Simulation summary

1. ordered In$_{0.5}$Ga$_{0.5}$N [Cm, monoclinic], neutral vacant Ga site (VGa) (site 1 of 3), pure-element reservoirs, 36-atom supercell: PET-OMat-S (machine-learned potential) E$_{f}$ 6.9 eV
2. GeTiO4 [Cmmm], (100) surface, 13.0 Å film: DFT-LDA ionization potential 7.9 eV
3. ordered Ba$_{0.5}$Sr$_{0.5}$ZrO$_{3}$(100) slab [I$\bar{4}$2m, tetragonal], 5.8 Å thick film: DFT (PBEsol) ionization potential 5.1 eV
4. Mg$_{2}$CdAg$_{3}$ [P$\bar{3}$m1, trigonal]: DFT (PBE) average volume per atom 19 Å^3/atom
5. ScAlO$_{3}$(11$\bar{2}$0) slab [R3c, rhombohedral], 5.1 Å thick film: DFT (PBEsol) calculated band gap 3.8 eV
6. WSSe, neutral vacant W site (VW) in a sheet, periodic cell with 36 atoms: hybrid DFT (HSE06) calculated largest spacing between adjacent energy levels near the Fermi level 0.743 eV, calculated energy of the lowest unoccupied state relative to the highest occupied state 0.621 eV
7. ordered MnSi$_{0.5}$Ge$_{0.5}$ [P2$_{1}$, monoclinic]: DFT (PBE) unit cell dimension a 4.610 angstrom, cell parameter along the b axis 4.608 angstrom, c-axis length 4.614 angstrom, density ρ 7.138 g/cc, mean nearest-neighbour distance 2.327 angstrom, conventional unit-cell parameter β 90.77 °
8. TaTe$_{4}$ [P4/mcc, tetragonal]: DFT (PBE) average volume per atom 30 Å^3/atom; vs experiment: TaTe4 (P4cc): volume 28.89 Å³/atom (diffraction)
9. ordered Hf$_{0.5}$Zr$_{0.5}$Mo$_{1.5}$W$_{0.5}$ [R3m, rhombohedral]: optB88-vdW (remark: doubtful: it includes the strain energy of another functional's geometry) enthalpy of mixing ΔH$_{mix}$ from the F$\bar{4}$3m end members HfZrW$_{4}$ and HfZrMo$_{4}$ 8.318 meV/atom
10. Al$_{3}$PAs$_{2}$(100) slab [I$\bar{4}$m2, tetragonal], 7.9 Å thick film: hybrid DFT (HSE06) ionization potential 5.9 eV
11. BaSrTi2O6 [I4mm], N substituting for O (site 2 of 2), 8.33% N: hybrid DFT (HSE06) calculated largest spacing between adjacent energy levels near the Fermi level 1.249 eV, calculated energy of the lowest unoccupied state relative to the highest occupied state 0.000 eV, total magnetic moment per cell 1 μB, highest spin magnetic moment among all atomic sites 0.634 μB; vs experiment: Ba0.5Sr0.5TiO3 (alloy, Pm-3m): optical gap 3.96 eV (film)
12. SrCaMoWO8 [I-4]: DFT (PBEsol) hole conductivity effective mass (directional harmonic mean) 2.442 m_0
13. CsPbBr$_{3}$ [I4/mcm, tetragonal]: PET-OMat-S (machine-learned potential) E$_{f}$ -1.5 eV/atom
14. ordered PbSe$_{0.75}$S$_{0.25}$ [Pm$\bar{3}$m, cubic]: HSE06@PBE calculated band gap 0.7 eV
15. CoFe [Cmmm, orthorhombic]: DFT (PBEsol) calculated band gap 0.0 eV; vs experiment: CoFe (phase not stated): band gap 0 eV (metallic, no gap)
16. full-Heusler Co2ZrGa [Fm-3m]: CHGNet 0.3.0 (machine-learned potential) average volume per atom 14 Å^3/atom
17. GaAlN2 [R3m]: DFT (PBEsol) average volume per atom 11 Å^3/atom
18. CdAs$_{2}$O$_{6}$ [P$\bar{3}$1m, trigonal]: GLLB-SC calculated minimum vertical band gap 4.389 eV
19. SrNb$_{3}$O$_{6}$ [R3m, rhombohedral], substitutional Y impurity at the Sr site (YSr), on 1 of 7 sublattice sites: vdW-DF-C09 (remark: doubtful: it includes the strain energy of another functional's geometry) substitution energy E$_{sub}$ -0.4 eV
20. GeS$_{2}$, substitutional In impurity at the Ge site (InGe) in a sheet, dopant: In, 25%: DFT-LDA workfunction 5.9 eV
21. Hf$_{3}$Si$_{3}$N$_{8}$ [R3, rhombohedral], neutral vacant Si site (VSi), periodic cell with 28 atoms: PBE0@PBE (remark: doubtful) calculated largest spacing between adjacent energy levels near the Fermi level 2.012 eV
22. LiBiCl$_{2}$Br$_{2}$ [Cmmm, orthorhombic], neutral Br-on-Cl antisite (BrCl), periodic cell with 24 atoms: HSE06@PBE calculated largest spacing between adjacent energy levels near the Fermi level 3.098 eV, calculated energy of the lowest unoccupied state relative to the highest occupied state 3.098 eV
23. BiPd [P63/mmc]: DFT-LDA mean density of states in a window of roughly ±0.2 eV centred on E$_{F}$ 0.477 states/eV per atom, ⟨v$_{F}$⟩ 8.524 10⁵ m/s
24. ZrNiSi$_{2}$(100) slab [Pmn2$_{1}$, orthorhombic], 5.8 Å thick film: DFT-LDA workfunction 4.4 eV
25. rutile GeO2 [P42/mnm], (100) surface, 4.4 Å film: DFT (r2SCAN) mean nearest-neighbour distance 1.816 angstrom, extent of the slab's atomic coordinates along the surface normal 4.100 angstrom, separation of the closest pair of atoms 1.813 angstrom
26. ScAl2InO6 [R3]: DFT (PBEsol) average volume per atom 10 Å^3/atom
27. AgCu$_{6}$(001) slab [C2/m, monoclinic], 17.2 Å thick film: EAM (force field) surface energy γ 1.7 J/m^2
28. cubic BAs [F-43m], (110) surface, 6.7 Å film: DFT (PBEsol) mean nearest-neighbour distance 2.023 angstrom, extent of the slab's atomic coordinates along the surface normal 5.423 angstrom, separation of the closest pair of atoms 1.999 angstrom
29. LiSbSe$_{2}$ [I4$_{1}$/amd, tetragonal]: DFT (PBEsol) E$_{f}$ -0.7 eV/atom
30. C16 Zr$_{2}$Ni: DFT (PBEsol) mean density of states in a window of roughly ±0.4 eV centred on E$_{F}$ 1.185 states/eV per atom
31. BeTa2 [I4/mcm], (101) surface, 7.5 Å film: DFT (PBEsol) surface energy γ 3.1 J/m^2
32. AgP$_{2}$BiS$_{6}$, substitutional Pb impurity at the P site (PbP) (site 1 of 2) in a sheet, on 1 of 6 sublattice sites: DFT (PBE) unit cell dimension a 6.571 angstrom, vertical distance between the top and bottom atoms 3.849 angstrom, ⟨d$_{NN}$⟩ (dopant site, 4-fold coordination) 2.565 angstrom, change in the in-plane area per atom 3.410 %